DFT results

| compound | space group | system | theory | remark | result | experimental value |
|---|---|---|---|---|---|---|
| HgCdSnS₄ | Imma, No. 74 | carriers: holes, per-atom: 0.1 | r2SCAN meta-GGA | - | SC transition temperature (r2SCAN, hole-doped, 0.1 h⁺/atom) 0.0 K; r2SCAN-based critical temperature for superconductivity in anisotropic theory under p-type doping of 0.1 holes per atom 0.0 K; r2SCAN λep at a hole doping of 0.1 h⁺/atom 0.31; logarithmic average phonon frequency ω_log at 0.1 holes per atom in r2SCAN 11.1 meV | - |
| InGeAsS | P3m1 | - | r²SCAN+rVV10 | - | K0 33 GPa | - |
| cubic BaZrO3 | Pm-3m | - | HSEsol | - | formation enthalpy -3.5 eV per atom | formation enthalpy -1779 kJ/mol (cubic perovskite, powder, 298.15 K, bomb calorimetry) |
| W2B3 | R-3m | (10-11) surface | r²SCAN+rVV10 | - | E_surf 3.3 J m⁻² | - |
| Mg₂Ni₃O₆ | C2, No. 5 | - | r²SCAN+U | - | calculated density 5.05 g/cm^3; energy above the convex hull of competing phases 81 meV atom⁻¹ | - |
| Cs₃NiO₃ | P2₁/c, No. 14 | temperature: 300 | r²SCAN+U | without scattering by spins | lattice thermal conductivity along the most conductive direction at 300 K (BTE, r2SCAN+U) 0.59 W/(m·K); directionally averaged isotopically pure lattice thermal conductivity κ_lat at 300 K from the Boltzmann transport equation with r²SCAN+U 0.50 W/(m·K); BTE-calculated LTC along the a axis at 300 K using r2SCAN+U 0.51 W/(m·K); b-axis κL at 300 K from the phonon BTE with r2SCAN+U 0.46 W/(m·K); lattice thermal conductivity along the c axis at 300 K (BTE, r2SCAN+U) 0.47 W/(m·K) | - |
| Ti₂Mo₂C₃ | C2/m, No. 12 | - | r2SCAN meta-GGA | - | formation enthalpy -0.6 eV per atom | - |
| (110) brownmillerite-type Ca₂Al₂O₅ surface | - | terminated at a different atomic plane | r2SCAN meta-GGA | may be polar | E_surf 2.3 J m⁻² | - |
| Sc₇Ni₂Ga | P4₂/nmc, No. 137 | - | r2SCAN meta-GGA | - | magnetization M 0.0 μB per atom | - |
| ilmenite-type ZnSiO₃ | R3̄, No. 148 | - | G0W0 from r²SCAN | - | Nv*K* (holes, G_0W_0) 6.7; minimum directional hole effective mass (G₀W₀) 1.30 m₀; G0W0 hole effective mass along the heaviest direction 2.74 m₀; assured G₀W₀ valence-band complexity factor 6.7; assured hole density-of-states effective mass (G0W0) 7.13 m₀ | - |
| NaCl-type InTe | - | - | r2SCAN meta-GGA | - | V/N 30 Å³ per atom | volume 29.22 Å³/atom (diffraction) |
| SrHgZn4 | P-6m2 | (10-11) surface | r2SCAN meta-GGA | - | E_surf 0.8 J m⁻² | - |
| La₂Nb₁₂W₃O₃₇ | C2/m, No. 12 | wavelength: 633, thickness: 10 | PBEsol, for the best-conducting or the mean polarisation | - | energy of the lowest-lying plasmon mode for the most conducting or the mean polarization 1.77 eV | - |
| Ag₂NiO₃ | C2/m, No. 12 | - | r²SCAN+U | - | K0 138 GPa | - |
| Mg₂Ni₄SnSb | P4/mmm, No. 123 | - | GGA-PBEsol | - | calculated density 7.70 g/cm^3; energy above the convex hull of competing phases 47 meV atom⁻¹; D(EF) 0.45 per eV per atom | - |
| NaCdBS₃ | Cc, No. 9 | - | r²SCAN+rVV10 | - | V/N 20 Å³ per atom | - |